DFT results

| crystal | space group | case | method | result | measured |
|---|---|---|---|---|---|
| tetragonal HgMgBe2Se4 | #82 | at the lattice parameters of Be2CdHgSe4 | SOGGA11-X | calculated E_g^dir 4.271 eV | - |
| tetragonal InCsS2 | #140 | - | TASK | calculated E_g^dir 3.660 eV | - |
| monoclinic Zn3CdSe2Te2 | #6 | - | hybrid DFT (HSE06) | calculated E_g^dir 1.509 eV | - |
| rhombohedral Mg2SeTe | #166 | at a pressure of 1 GPa | hybrid DFT (HSE06) | calculated E_g^dir 2.112 eV | - |
| rhombohedral Bi2SrO4 | #166 | uniaxial strain ∥ [11-20]: +3% | rVV10 | calculated E_g^dir 2.440 eV | - |
| half-Heusler IrNbGe | #216 | - | evGW0@PBEsol | calculated E_g^dir 1.831 eV | - |
| rhombohedral TiMgN2 | #166 | +3% biaxial strain parallel to (0001), zero out-of-plane strain | mBJ | calculated E_g^dir 2.053 eV | - |
| orthorhombic GeTiO4 | #65 | at the lattice parameters of GeSiO4 | HSEsol | calculated E_g^dir 3.139 eV | - |
| monoclinic Ag5Ba2SbSe5S | #8 | - | DD-RSH-CAM+SOC | calculated E_g^dir 1.722 eV | - |
| rhombohedral lead hafnium oxide (PbHfO3) | #160 | - | DFT (PBEsol) | calculated E_g^dir 2.939 eV | PbHfO3 (perovskite, Pbam): band gap = 3.4 eV (optical measurement) |
| monoclinic Al4SbP3 | #4 | - | DFT (PBEsol) | calculated E_g^dir 0.511 eV | - |
| trigonal HgMg3Se2Te2 | #156 | at the lattice parameters of Cd3HgSe2Te2 | hybrid DFT (HSE06) | calculated E_g^dir 1.281 eV | - |
| trigonal LaCsS2O8 | #164 | - | hybrid DFT (HSE06) | calculated E_g^dir 6.877 eV | - |
| triclinic Ag2BeGeTe3Se | #1 | biaxial ε_∥ = -1.5%, (001) plane | hybrid DFT (HSE06) | calculated E_g^dir 1.374 eV; energy relative to the unstrained structure 2.246 meV/atom; avg. in-plane stress (+ = tension) -0.888 GPa | - |
| monoclinic AuLaSO2 | #4 | biaxial ε_∥ = -2.4%, (001) plane | hybrid DFT (HSE06) | calculated E_g^dir 2.600 eV; energy relative to the unstrained structure 7.202 meV/atom; avg. in-plane stress (+ = tension) -2.418 GPa | - |
| Ag2Ga2TeSe3 | C2 | on the lattice of Ag2Al2TeSe3 | HSE12s | calculated E_g^dir 1.484 eV | - |